How well do first-principles methods describe Bi5Cu4S10 (C2/m)?

### Density
| source | value | notes |
|---|---|---|
| DFT (PBEsol) | 6.73 g/cm³ | calculated |
| DFT (PBE) | 6.3 g/cm³ | calculated |
| r2SCAN+rVV10 | 6.57 g/cm³ | calculated |
| DFT (r2SCAN) | 6.43 g/cm³ | calculated |
| lab | 6.39 g/cm³ | single crystal, X-ray density, X-ray diffraction |

### Volume
| source | value | notes |
|---|---|---|
| DFT (r2SCAN) | 22.03 Å³/atom | calculated |
| r2SCAN+rVV10 | 21.53 Å³/atom | calculated |
| DFT (PBE) | 22.48 Å³/atom | calculated |
| DFT (PBEsol) | 21.04 Å³/atom | calculated |
| lab | 22.17 Å³/atom | diffraction |